{"formula": "Cd2SeTe", "sg": "P3m1", "xc": "evGW0@r2SCAN", "computed Eg (direct) [eV]": 1.253}
{"formula": "chalcopyrite magnesium silicon arsenide", "xc": "r2SCAN0", "computed Eg (direct) [eV]": 2.657, "median optical transition energy [eV]": 5.761, "experimental value": "optical gap = 1.83 eV (at an unstated temperature)"}
{"formula": "CaSn2O5", "sg": "C2/c", "xc": "DFT (r2SCAN)", "computed Eg (direct) [eV]": 2.242}
{"formula": "CaIn2Te4", "sg": "I422", "case": "biaxial ε∥ = -1.5%, (001) plane", "xc": "hybrid DFT (HSE06)", "computed Eg (direct) [eV]": 1.670, "orientationally averaged effective hole mass (harmonic average) [m₀]": 0.440, "strain energy [meV/atom]": 2.688, "mean in-plane stress (negative in compression) [GPa]": -0.829}
{"formula": "Ba3SrNb2O9", "sg": "P-3m1", "xc": "DD-r2SCANH", "computed Eg (direct) [eV]": 5.287}
{"formula": "Sn4S3Se", "sg": "Pmm2", "xc": "hybrid DFT (HSE06)", "computed Eg (direct) [eV]": 0.993, "experimental value": "SnS0.75Se0.25 (alloy, orthorhombic, Pnma): smallest direct gap = 1.2 eV (film, UV-Vis transmission)"}
{"formula": "Ba2OTe", "sg": "P4/nmm", "xc": "DD-PBE0", "computed Eg (direct) [eV]": 2.919, "experimental value": "band gap = 2.93 eV (single crystal, optical absorption edge)"}
{"formula": "Cs2CuAuC4", "sg": "P4/mmm", "xc": "DFT (LDA)", "computed Eg (direct) [eV]": 1.598}
{"formula": "cubic lanthanum oxide", "sg": "Ia-3", "xc": "hybrid DFT (HSE06)", "computed Eg (direct) [eV]": 5.127, "experimental value": "La2O3 (C-form, Ia-3): optical gap = 5.6 eV (film, onset of strong absorption, UV absorption edge)"}
{"formula": "NaIn4I5", "sg": "R-3m", "xc": "DFT (PBEsol)", "computed Eg (direct) [eV]": 1.110}
{"formula": "LaGaN2", "sg": "P3121", "xc": "PBEsol+D3", "computed Eg (direct) [eV]": 2.849}
{"formula": "Ga2AlP3", "sg": "Cm", "case": "at 1 GPa", "xc": "HSE06@PBE", "computed Eg (direct) [eV]": 2.328}